{"formula": "IrPtAg₂Al₄", "sg": "P4mm, No. 99", "case": "+1.5% strain applied along the [100] axis", "xc": "PBEsol", "volume [Å³ per atom]": 15.0}
{"formula": "BaMoWO6", "sg": "P-31m", "xc": "SevenNet-l3i5 (machine-learned potential)", "volume [Å³ per atom]": 16.2}
{"formula": "Ca₂N₂S", "sg": "C2/c, No. 15", "case": "at 8 gigapascals", "xc": "SevenNet-0 (machine-learned potential)", "volume [Å³ per atom]": 15.7}
{"formula": "In₄GaN₅", "sg": "I4̄, No. 82", "case": "+1.2% isotropic strain within the (001) plane", "xc": "SOGGA11", "volume [Å³ per atom]": 14.9}
{"formula": "NbCoSi", "sg": "F4̄3m, No. 216", "xc": "SevenNet-l3i5 (machine-learned potential)", "volume [Å³ per atom]": 15.1}
{"formula": "Zr₃TaSe₈", "sg": "P2/m, No. 10", "xc": "r2SCAN+rVV10", "volume [Å³ per atom]": 25.2}
{"formula": "η2-AlCu", "sg": "C2/m", "case": "+1.5% biaxial strain in the (001) plane", "xc": "PET-OMat-S (machine-learned potential)", "volume [Å³ per atom]": 14.3, "experimental value": "unstrained AlCu (C2/m): volume = 14.03 Å³/atom (diffraction)"}
{"formula": "CuGePSe", "sg": "R3m, No. 160", "xc": "PBEsol", "volume [Å³ per atom]": 20.2}
{"formula": "C4H8N2O3", "sg": "P21", "case": "at 1 GPa", "xc": "rVV10", "volume [Å³ per atom]": 7.7, "experimental value": "C4H8N2O3 (P21) at ambient pressure: volume = 8.03 Å³/atom (90 K, diffraction)"}
{"formula": "C₁₀H₁₈Br₂N₄S₂Sn", "sg": "P1̄, No. 2", "xc": "MACE-MPA-0+D3(BJ) (machine-learned potential)", "volume [Å³ per atom]": 12.0, "experimental value": "volume = 11.75 Å³/atom (293 K, diffraction)"}
{"formula": "TaNb₄Ru₅", "sg": "P2/m, No. 10", "case": "+0.8% strain applied along the [001] axis", "xc": "r2SCAN", "volume [Å³ per atom]": 15.8}
{"formula": "GeHfO₃", "sg": "Pm3̄m, No. 221", "xc": "TM", "volume [Å³ per atom]": 13.5}